First-principles data

[HSE06] Sr3Al3N5 in #2: computed bandgap = 3.38 eV
[HSE06] perite PbBiO2Cl: computed bandgap = 3.00 eV [lab value: optical gap = 2.45 eV (at an unstated temperature, by diffuse reflectance, on a powder)]
[r2SCAN] chalcopyrite copper aluminum ditelluride: computed bandgap = 1.66 eV [lab value: band gap = 2.06 eV]
[HSE06+D3] BiSbSe3 in #160: computed bandgap = 0.30 eV
[r2SCAN+rVV10] Ga2GeO5 in P-1: computed bandgap = 3.46 eV
[HSE06] NaInW2O8 in P2/c: computed bandgap = 4.80 eV
[r2SCAN] CaNi3Zn2 in #65: computed bandgap = 0.00 eV
[HSE06] K2Mo3O10 in C2/c: computed bandgap = 5.03 eV
[HSE06] Na2AuBi in #63: computed bandgap = 0.65 eV
[HSE06] Rb3SrNb4(PO4)8 in Cm: computed bandgap = 0.97 eV
[HSE06] Cu2ZnO4 in #141: computed bandgap = 2.27 eV
[DD-RSH-CAM with spin-orbit coupling] MoTeSe in #164: computed bandgap = 0.86 eV
[HSE06] Sr6NbO8 in #225: computed bandgap = 1.30 eV
[HSE06] CoIn16Si15O48 in #149: computed bandgap = 2.41 eV
[r2SCAN0] Hf7VO16 in #1: computed bandgap = 4.62 eV
[HSE06] Tb2SnTe in #166 (remark: 4f levels left out): computed bandgap = 0.00 eV